Calculated properties

Task: estimate the DFT (r2SCAN) result for Y3Ru2Zn4 (C2/m).
Answer: volume per atom 19.4 Å3/atom

Q: What does hybrid DFT (HSE06) give for K2ZrBr5Cl (I4mm)?
A: The volume per atom is 33.9 Å3/atom.

Task: estimate the HSEsol result for CsRb2AsO4 (#121).
Answer: volume per atom 21.4 Å3/atom

Q: What does hybrid DFT (HSE06) give for BaGa2GeO6 (#148) (R-3 site ordering, fraction of unlike pairs = 33%)?
A: The volume per atom is 14.3 Å3/atom.

Q: What does DFT (PBEsol) give for Ti4GaC2Se (#187)?
A: The volume per atom is 13.2 Å3/atom.

Q: What does DFT (PBEsol) give for AgPt7 (#166) (under 2.5 GPa)?
A: The volume per atom is 15.0 Å3/atom.

Task: estimate the PET-OMat-S (machine-learned potential) result for V3Mn2ReCo3Pt3 (#2) (+1.5% (100) biaxial strain).
Answer: volume per atom 13.2 Å3/atom

Task: estimate the SevenNet-l3i5 (machine-learned potential) result for B4P3Bi (#38).
Answer: volume per atom 13.7 Å3/atom

Q: What does GFN1-xTB (tight binding) give for Nb2WMoSe8 (Pmm2) (+0.75% uniaxial strain along [100]) (remark: doubtful: it relaxed to a cell whose proportions differ from the given one's by over 8%)?
A: The volume per atom is 18.6 Å3/atom.

Q: What does r²SCAN+rVV10 give for ZrVSnSe6 (#156)?
A: The volume per atom is 24.2 Å3/atom.

Task: estimate the DFT (r2SCAN) result for Ni2MnTaO6 (#146).
Answer: volume per atom 10.3 Å3/atom

Q: What does r²SCAN+D3(BJ) give for SO3 (#14)?
A: The volume per atom is 12.6 Å3/atom.
In experiments on it, the volume is 13.78 Å³/atom (diffraction).